DFT results

formula	symmetry	system	theory	remark	result	measured
Hg5S2Te3	I-4m2	-	PBEsol	-	Hill-averaged shear modulus GH 13.54 GPa; E_Hill 37.11 GPa; single-crystal elastic constant C11 74.18 GPa; single-crystal elastic constant C12 30.57 GPa; single-crystal elastic constant C13 42.25 GPa; single-crystal elastic constant C33 54.31 GPa	-
wurtzite BP	P63mc	+1.5% biaxial strain in the (10-10) plane	r2SCAN+D3(BJ)	-	calculated E_gap 1.16 eV	unstrained BP (F-43m): band gap 2.0 eV (300 K)
rhombohedral In2C3N6	R32	-	HSE06	-	calculated E_gap 3.12 eV	-
tetragonal CaIn2Se4	I422	-	r2SCAN	-	mh* (harmonic average over directions) 0.643 m₀	-
hexagonal Zr2MoC	P-6m2	-	HISS	-	mean density of states in a window of roughly ±0.2 eV centred on EF 0.644 states/eV per atom	-
orthorhombic Ta6NiPt3	Amm2	+0.75% biaxial strain in the (100) plane	HSE06	-	calculated E_gap 0.00 eV	-
OsO4	I-42m	at 6 GPa	LDA	-	average volume per atom 11.9 Å^3/atom	OsO4 (C2) at ambient pressure: volume 16.43 Å³/atom (diffraction)
tetragonal Sn4Te5	I4/m	-	MACE-MPA-0 (machine-learned potential)	without LO-TO splitting	highest phonon wavenumber at q = 0 (without LO–TO splitting) 108 cm⁻¹	-